Ni5SnSb [P4/mmm] by PBEsol => formation energy -0.15 eV/atom
tetragonal BSi2As [I-42d, no. 122], +1% (100) biaxial strain by SOGGA (remark: without LO-TO splitting) => highest zone-center phonon 742 cm-1
trigonal ZnCa2Te3 [P-3m1, no. 164] by LDA => lowest optical phonon at the zone centre (negative if imaginary) 59.89 cm⁻¹
monoclinic CdZnBe2Se4 [Pc, no. 7] by PBEsol => static dielectric constant 9.5
triclinic ordered ScTe0.5Se1.5 [P1, no. 1] by r²SCAN => mean distance from Te to its nearest neighbour 2.709 Å
orthorhombic Cs3FrCl4 [Cmmm, no. 65] by PBEsol => volume 41.7 Å³/atom
tetragonal InNaRb2F6 [I4/m, no. 87], +2.4% (110) biaxial strain by r²SCAN (remark: doubtful) => lowest optical phonon at the zone centre (negative if imaginary) 25.70 cm⁻¹, mean electronic relative permittivity 2.063, long-wavelength refractive index (mean over directions) 1.437
orthorhombic BiZnBr [Cmcm, no. 63], with the lattice vectors of ZnBiI by HSE06+D3(BJ) (remark: without LO-TO splitting) => highest zone-center phonon 196 cm-1
monoclinic Cu5Pt [P2/m, no. 10] by PBEsol => volume 12.0 Å³/atom
monoclinic AuK5Cl4 [C2/m, no. 12] by r²SCAN => electron effective mass 0.85 m_e
tetragonal Al4AsO3 [I4/mmm, no. 139] by HSE06 => lowest optical phonon at the zone centre (negative if imaginary) -365.3 cm⁻¹
rhombohedral V2CSe2 [R-3m, no. 166], with the lattice vectors of Nb2CSe2 by PBEsol+DMFT => largest lasting moment of a d shell in the paramagnet 0.161 μB, largest instantaneous moment of a d shell 1.796 μB, mass enhancement of the quasiparticles 1.230
tetragonal ordered BeS0.5Se0.5 [P-4m2, no. 115], -1% (100) biaxial strain by r²SCAN (remark: without LO-TO splitting) => highest zone-center phonon 639 cm-1
hexagonal Ga2CuAuO4 [P-6m2, no. 187], external pressure of 8 GPa by PBEsol => lowest optical phonon at the zone centre (negative if imaginary) 44.33 cm⁻¹
Rb3Br2Cl [Cmcm] by r²SCAN+D3(BJ) (remark: doubtful: it includes the strain energy of another functional's geometry) => formation energy -2.17 eV/atom
orthorhombic Ga3V2Ti [Cmmm, no. 65], -1.2% [010] uniaxial strain by r²SCAN => lattice constant a 3.818 Å, lattice constant b 11.16 Å, lattice constant c 4.003 Å, density 6.986 g/cm³, mean distance to the nearest neighbour 2.636 Å, shortest distance from Ga to its first shell of neighbours 2.644 Å
tetragonal Rb2Ca2SbBi [P4mm, no. 99], with the lattice vectors of K2Ca2SbBi by r²SCAN (remark: without LO-TO splitting) => highest zone-center phonon 204 cm-1
tetragonal Pd2Ta3 [I4/mmm, no. 139], -2% (001) biaxial strain by HSE06 (remark: without LO-TO splitting) => highest zone-center phonon 204 cm-1
B2 RuTi, strained +6.75% in shear between [001] and [110] by PBEsol => lowest optical phonon at the zone centre (negative if imaginary) 212.0 cm⁻¹
tetragonal RuGe2 [I4/mcm, no. 140] by r²SCAN => resistivity times mean free path, ρλ (in the basal plane) 9.611 10⁻¹⁶ Ω m², resistivity times mean free path, ρλ (along c) 10.72 10⁻¹⁶ Ω m²
monoclinic PtV2HfS8 [C2/m, no. 12], with the lattice vectors of HfSn2PtS8 by HSE06 => magnetic moment 0.17 μB/atom
Cs3RbPd2Se4 [C2] by vdW-DF3-opt2 => volume 31.1 Å³/atom
Mg2Al3InSe8 [R-3m] by PET-OMAD-S (machine-learned potential) => volume 22.9 Å³/atom
hexagonal Al2GaLa2Ge [P-6m2, no. 187] by WC => density of states within about 0.2 eV of the Fermi level 0.440 states/eV per atom
rhombohedral Mo2Si3C5 [R3m, no. 160], under uniaxial strain of -1.5% in the [0001] direction, other dimensions fixed by HSE06 => calculated band gap 0.00 eV
hexagonal-diamond Ge [P63/mmc] by optB88-vdW => volume 24.2 Å³/atom [observed: Ge (Fd-3m): volume 22.63 Å³/atom (298 K, diffraction)]
tetragonal MgPd2Sc3 [P4/mmm, no. 123] by PET-OMat-S (machine-learned potential) (remark: without LO-TO splitting) => highest zone-center phonon 272 cm-1
orthorhombic Lu3MgO [Pmmm, no. 47] by r²SCAN => volume 21.3 Å³/atom
triclinic VRbOBrCl3 [P1, no. 1] by r²SCAN => volume 26.9 Å³/atom
Ba3PtO4 [I4/mmm], -0.5% biaxial strain in the (001) plane by PET-OMat-S+D3(BJ) (machine-learned potential) => energy relative to the unstrained cell 0.858 meV/atom, mean in-plane stress, positive in tension -1.511 GPa
tetragonal Ga5PdSc [P4/mmm, no. 123] by PET-OMat-S (machine-learned potential) => lowest optical phonon at the zone centre (negative if imaginary) 83.03 cm⁻¹
cubic ZnMg6Si [Pm-3, no. 200] by PBEsol => bulk modulus 46 GPa